Calculated properties

Crystal & Space group & Case & Theory & Remark & Result & experiment \\
\hline
Cu3PtZn & C2/c & - & PET-OMat-S (machine-learned potential) & - & Hill-averaged shear modulus GH 39.31 GPa; VRH Young's modulus 108.3 GPa; ν (Hill average) 0.378; polycrystalline longitudinal sound velocity 4.187 km s⁻¹; shear sound speed (polycrystalline) 1.855 km s⁻¹; θD from elastic constants 264.3 K & - \\
WTeO6 & Cmmm & -0.8% biaxial strain in the (100) plane & r²SCAN & - & mean atomic volume 14.4 Å³ per atom & - \\
TaAu5 intermetallic & #123 & -0.75% uniaxial strain along [100] & r²SCAN & - & lattice parameter c 12.16 Å; ρ 18.45 g/cm3; mean distance to the closest neighbouring atom 2.881 Å; smallest first-neighbour distance of gold 2.854 Å; longest Au bond length in the first coordination shell 2.949 Å; mean transverse normal strain 0.297 % & - \\
Li2HAsS4 & #1 & on the lattice of Li2HPS4 & LDA & - & harmonic mean of the directional hole effective masses 1.458 mₑ & - \\
Ag3SbO4 & #218 & - & LDA & - & density of electronic states g(E) within roughly 0.4 eV on either side of the Fermi level 0.391 states/eV per atom & - \\
SrPtPb intermetallic & #198 & - & r²SCAN & - & density of electronic states g(E) within roughly 0.4 eV on either side of the Fermi level 0.481 states/eV per atom & - \\
V6Ru7 & R-3m & -1.5% uniaxial strain along [0001] & PBEsol & - & mean atomic volume 13.1 Å³ per atom & - \\
MgZn3O4 & Pm & -1.5% uniaxial strain along [001] & rigid-ion Morse (force field) & - & mean atomic volume 11.7 Å³ per atom & - \\
CdGa4O7 & C2/c & - & MACE-MPA-0 (machine-learned potential) & - & bulk modulus B 100 GPa & - \\
barium strontium iron oxide Ba2SrFe3O9 & #164 & +2.25% shear strain between [11-20] and [1-100] & HISS & doubtful: the cells may differ in a second way, such as a distortion that only some of them made, so their differences needn't come from the stated change & largest on-site spin moment 3.746 μB & - \\
MgTiPt4Ga2 & Amm2 & on the lattice of MgScPt4Ga2 & PBEsol & - & density of electronic states g(E) within roughly 0.2 eV on either side of the Fermi level 0.398 states/eV per atom & - \\
CdSn2O2Br2 & #12 & - & MS2 & doubtful: it includes the strain energy of another functional's geometry & formation energy from the elements -1.16 eV atom⁻¹ & - \\
CuAgIrBr6 & R3 & -2.4% biaxial strain in the (0001) plane & rVV10 & doubtful: the smearing may have much effect on the result & net magnetization 0.10 μ_B/atom & - \\
cyclohexasulfur (sulfur) & - & -2.25% biaxial strain in the (11-20) plane & rev-vdW-DF2 & - & mean atomic volume 21.9 Å³ per atom & unstrained S (R-3): volume = 23.56 Å³/atom (183 K, diffraction) \\
cesium rubidium bismuth oxide CsRbBi2O5 & #1 & - & r²SCAN & doubtful & average electron effective mass 1.46 mₑ & - \\
iridium indium bismuth oxide IrIn2BiO8 & #65 & +1.6% biaxial strain in the (001) plane & PBEsol & - & density of electronic states g(E) within roughly 0.4 eV on either side of the Fermi level 0.285 states/eV per atom; spin polarization around the Fermi energy 10.51 %; largest on-site spin moment 0.812 μB; energy difference ΔE with respect to the unstrained lattice 4.585 meV/atom; average in-plane normal stress (+ tensile, − compressive) 3.906 GPa & - \\
CaBiSe2F & P4/nmm & - & PBEsol & - & mean atomic volume 23.3 Å³ per atom & - \\
Zr4HfTaMo2C8 & #12 & -2% biaxial strain in the (001) plane & PBEsol & - & theoretical bandgap energy 0.00 eV & - \\
platinum iron nickel silicide Pt2FeNi2Si2 & #12 & spins parallel & HISS & doubtful: the cells may be in different spin or electronic states, so their differences needn't come from the stated change & largest on-site spin moment 3.178 μB & - \\
IrCo2PtAl4 & R-3m & - & HSE06 & - & net magnetization 0.30 μ_B/atom & - \\
hafnium aluminum germanide HfAlGe & #63 & - & vdW-DF-cx & - & density of electronic states g(E) within roughly 0.2 eV on either side of the Fermi level 0.427 states/eV per atom & - \\
δ-SnAu & P63/mmc & - & RPA@r2SCAN & doubtful: it includes the strain energy of another functional's geometry & formation energy from the elements -0.12 eV atom⁻¹ & formation enthalpy = -30.45 kJ/mol (Δ, 273 K) \\
ScTaMoIr intermetallic & #216 & - & HSE06 & - & theoretical bandgap energy 0.00 eV & - \\
Au2Bi3 intermetallic & #194 & - & PET-OMat-S (machine-learned potential) & - & formation energy from the elements -0.04 eV atom⁻¹ & - \\